First-principles data

Formula & Symmetry & System & Method & Remark & Result & measured \\
\hline
Cs2NaMnH6 & P-3m1 & neutral Mn vacancy, 60-atom cell & PBEsol+SOC & - & total spin moment m$_s$ of the cell 13 μB; maximum site-projected spin moment 3.000 μB; largest orbital moment magnitude on any atom 0.011 μB & - \\
Sc$_4$AsTe$_3$ & I4/mmm & (100) surface, 11.4 Å film & GGA-PBEsol & - & E$_{vac}$ − E$_F$ 3.53 eV & - \\
Bi$_2$O$_3$ (bismuth sesquioxide) & P31c & - & MACE-MPA-0 (machine-learned potential) & - & cell volume per atom 17.1 A^3/atom & Bi2O3 (P-421c): volume 16.88 Å³/atom (diffraction) \\
ScGe2 & P21/m & - & GGA-PBEsol & - & Debye temperature (elastic) 420.5 K & - \\
Sc4IrCu2Zn & R-3m & neutral Sc vacancy (8-fold site), 32-atom cell & r2SCAN+SOC & - & average DOS within approximately ±0.4 eV of the Fermi level 0.639 states/eV per atom & - \\
lanthanum bismuth sulfide La$_2$BiS & R-3m & - & HSE06 & doubtful: it includes the strain energy of another functional's geometry & E$_{form}$ -1.77 eV atom⁻¹ & - \\
MnP-type iridium monosilicide & Pnma & (110) surface, 5.6 Å film & HSE06 & - & E$_{vac}$ − E$_F$ 4.83 eV & IrSi (Pnma): work function 5.08 eV (photoemission in UHV) \\
Sr2MgBi2 & Cmc21 & (110) surface, 4.7 Å film & HISS & - & valence band maximum below the vacuum level 4.11 eV & - \\
Mg$_2$Sn$_2$P$_3$As & C2 & phosphorus-site silicon ($\mathrm{Si_{P}}$) (site 1 of 2), 1 in 12 & HISS & - & calculated highest occupied to lowest unoccupied eigenvalue gap 0.936 eV; total spin moment m$_s$ of the cell 1 μB; maximum site-projected spin moment 0.373 μB & - \\
Ti-Mo compound TiMo$_3$ & P2$_1$/m & (010) surface, 6.6 Å film & PET-MAD-S 1.6 (machine-learned potential) & - & E$_{surf}$ 2.88 J/m² & - \\
Pt-Au-Ag compound PtAu$_4$Ag & Cmmm & neutral antisite gold on the silver sublattice ($\mathrm{Au_{Ag}}$), 36-atom cell & r2SCAN+SOC & - & average DOS within approximately ±0.4 eV of the Fermi level 0.309 states/eV per atom & - \\
SrCa2ZnN & Pmmm & Ba substituting for Sr, 1 in 6 & optB88-vdW & doubtful: it includes the strain energy of another functional's geometry & substitutional energy 0.42 eV & - \\
GaAl$_3$PAs$_3$ & Amm2 & arsenic-site tin ($\mathrm{Sn_{As}}$) (next to 4 Al), 1 in 18 & r²SCAN & - & substitutional energy 2.99 eV & - \\
yttrium scandium indium nitride Y$_6$ScInN$_8$ & P2/m & neutral yttrium vacancy ($\mathrm{V_{Y}}$) (site 4 of 4), 32-atom cell, from the pure elements & r²SCAN & - & ΔE$_f$ 9.67 eV & - \\
Sr-Mg-Y compound SrMg$_2$Y & P4/mmm & - & LDA & - & average DOS within approximately ±0.4 eV of the Fermi level 0.993 states/eV per atom & - \\
Ca-Al-Sn compound Ca$_4$AlSn$_3$ & I4/mcm & - & BEEF-vdW & - & average DOS within approximately ±0.4 eV of the Fermi level 0.280 states/eV per atom & - \\